Calculated properties

1. Li₆SrCa₆ [Immm]: r2SCAN bulk modulus 15 GPa
2. K₅Ni₆O₁₂ [P1]: r²SCAN+U bulk modulus 50 GPa
3. barium hexagallate [P6₃mc]: Boltzmann equation in r²SCAN share of the lattice thermal conductivity that is tunnelling between modes at 300 K by the Boltzmann equation in r2SCAN 18.82 %, mean width of the phonons, as a share of their frequency, at 300 K by the Boltzmann equation in r2SCAN 2.31 %
4. BeWO(PO₄)₂ [P2/c]: HSE06 calculated band gap 3.85 eV
5. rock-salt burnt lime: HSE06 volume 13.8 Å³/atom; vs lab value: volume = 13.97 Å³/atom (293 K, diffraction)
6. thallium indium selenide [R-3m]: HSE06+D3 formation energy -0.61 eV/atom
7. LiSm3SiTe3S4 [P63]: r2SCAN density 5.56 g/cm³, energy above competing phases 30 meV/atom
8. TiTa₃S₈ [P-3m1]: vdW-DF-cx formation energy -1.19 eV/atom